First-principles data

At the r2SCAN meta-GGA level, YLiS2(100) (space group I4_1/amd, #141) (10.8 Å slab) shows a valence band maximum below the vacuum level of 5.59 eV.
At the HISS level, a neutral Cu vacancy (next to 8 Au, 2 Cu and 2 Ni) in NiAu4Cu3 (space group Pmmm) (32-atom cell) shows an electronic DOS in a window of about ±0.4 eV centered on the Fermi energy of 0.246 states/eV per atom.
According to N12, a Zr dopant on an Yb site (Zr(Yb)) (20-fold site) in Al2CuYb (space group C2/m, #12) (substituted fraction x = 1/9) (remark: doubtful: it includes the strain energy of another functional's geometry) has a substitutional energy of 0.59 eV.
At the r2SCAN meta-GGA level, a neutral missing Pt atom (V(Pt)) (next to 4 Ni and 8 Pt) in NiPt6Cr (space group P4/mmm, #123) (32-atom host supercell) shows a largest atomic spin magnetic moment of 3.172 μ_B.
According to r2SCAN+SOC, a neutral missing Sr atom (V(Sr)) in Sn2In3RhSr3 (space group P31m, #157) (27-atom host supercell) (remark: doubtful: the average over energy may be far from the value at the Fermi level itself, and can even change the other way) has an electronic DOS in a window of about ±0.4 eV centered on the Fermi energy of 0.543 states/eV per atom.
At the BEEF-vdW level, Rh3Pt2Co2 (space group Cm, #8) shows a calculated bandgap of 0.00 eV.
According to r2SCAN meta-GGA, GaIr2Ti8(110) (space group C2/m, #12) (8.2 Å slab) has a calculated bandgap of 0.00 eV.
At the DFT (PBEsol) level, Cl substituting for O (2-fold site) in SrV3O7 (space group Pmmn) (7.14% Cl) (remark: doubtful: the moment doesn't fit the electron count, so bands are partly filled on this k-mesh) shows a net spin magnetisation per cell of 6.5 μ_B and a largest atomic spin magnetic moment of 1.498 μ_B.
According to HSE06 hybrid DFT, In4Au3Sb2(010) (space group Immm, #71) (9.4 Å slab) has a calculated bandgap of 0.00 eV.
According to DFT (PBEsol), Nb substituting for Si in ThSi2-type YSi2 (space group I41/amd) (1 in 20) has an electronic DOS in a window of about ±0.4 eV centered on the Fermi energy of 0.469 states/eV per atom.
At the HSEsol level, V2AlTiC4(010) (space group C2/m, #12) (7.4 Å slab) (remark: doubtful: it includes the strain energy of another functional's geometry) shows an E_surf of 3.49 J/m².
At the DFT-LDA level, Al5Cu3NiCo(110) (space group P4mm, #99) (6.2 Å slab) (remark: doubtful: it includes the strain energy of another functional's geometry) shows an E_surf of 1.65 J/m².
At the mBEEF level, a neutral missing N atom (V(N)) (site 5 of 8) in Al7InN8 (space group Pm, #6) (32-site supercell, all Δμ = 0 relative to the elemental phases) (remark: doubtful: it includes the strain energy of another functional's geometry) shows an E_form of 6.15 eV.
At the PET-OMat-S (machine-learned potential) level, a neutral Cu vacancy (next to 1 Au, 1 In and 6 Sn) in Au2Cu3InSn6 (space group R-3) (24-atom cell, from the pure elements) shows an E_form of 0.12 eV.
At the DFT (PBEsol) level, Pd2AgAuSb8 (space group I4/mmm) shows a bulk modulus of 88 GPa.
According to r2SCAN+D3(BJ), a N dopant on a S site (N(S)) (site 2 of 7) in Mo2Nb2S7Se (space group Pm, #6) (substituted fraction x = 1/14) has a lattice parameter along the a axis of 5.646 Å, a b lattice parameter of 3.256 Å, a unit-cell edge length c of 12.31 Å, a mean dopant-site bond length (CN = 3) of 1.998 Å and a volume change per atom of -0.799 %.
According to r2SCAN meta-GGA, W3TaN4 (space group P-6m2, #187) has an electronic DOS in a window of about ±0.4 eV centered on the Fermi energy of 0.425 states/eV per atom.
At the r2SCAN+rVV10 level, GaZnMg4(110) (space group P4/mmm, #123) (11.5 Å slab) shows an electron work function of 3.93 eV.
At the r2SCAN meta-GGA level, InPd (space group C2/m, #12) shows a cell volume per atom of 18.7 Å3/atom.
According to mTASK, PdRbCsS2(010) (space group Imm2, #44) (11.0 Å slab) has a calculated smallest direct gap of 1.454 eV.
As measured, undoped NbS3 (P-1) has a band gap of 1.0 eV (photoconduction edge). At the r2SCAN meta-GGA level, a vanadium dopant on a Nb site (site 1 of 2) in NbS3-I (substituted fraction x = 1/8) shows a calculated widest gap in the density of states around E_F of 0.442 eV and a calculated HOMO-LUMO energy gap ΔE_HL of 0.442 eV.
At the DFT (PBEsol) level, Mn substituting for Sc in ScFe2CP (space group Cmcm) (1 in 6) shows an electronic DOS in a window of about ±0.4 eV centered on the Fermi energy of 0.643 states/eV per atom, a spin polarisation in the vicinity of the Fermi level of -1.70 %, a net spin magnetisation per cell of 3.817 μ_B and a largest atomic spin magnetic moment of 3.180 μ_B.
According to PET-MAD-S 1.6 (machine-learned potential), the (110) surface of RuIr (space group I41/amd) (8.1 Å film) has an E_surf of 3.09 J/m².
At the rVV10 level, WMoCr4S4Se8 (space group Cm, #8) (remark: doubtful) shows a ΔE_f of -0.57 eV per atom.
At the r2SCAN meta-GGA level, ScTbGe (space group I4/mmm, #139) shows a cell volume per atom of 23.3 Å3/atom.
According to r2SCAN meta-GGA, FeCu4SeS3 (space group Cm) has a density of 5.195 g/cm^3, an average nearest-neighbor distance of 2.294 Å, a lattice parameter along the a axis of 7.652 Å, a b lattice parameter of 7.580 Å, a unit-cell edge length c of 6.548 Å and a conventional unit cell angle β of 125.3 degrees.
According to DFT (PBEsol), a neutral missing Se atom (V(Se)) (site 2 of 5) in a sheet of Mo4NbSSe9 (30-atom host supercell) has an electronic DOS in a window of about ±0.4 eV centered on the Fermi energy of 0.483 states/eV per atom.
According to PET-OMat-S (machine-learned potential), Sn3AgNi3(010) (space group Cm, #8) (10.2 Å slab) has an E_surf of 0.94 J/m².
At the r2SCAN+rVV10 level, a neutral missing Nb atom (V(Nb)) (site 3 of 7) in Nb15Ta (space group Cmmm, #65) (32-atom host supercell, Nb-rich regime) shows an E_form of 3.09 eV.
At the HISS level, Zr3Sr2O8 (space group C2/m, #12) shows a calculated bandgap of 6.39 eV.
At the PET-OMat-S (machine-learned potential) level, YLaNa2Te3S (space group Pm, #6) shows a cell volume per atom of 31.7 Å3/atom.
According to HSE06 hybrid DFT, Sr2CaRuO6 (space group Fm-3m) (remark: not the ground state) has a ΔE_f of -2.09 eV per atom.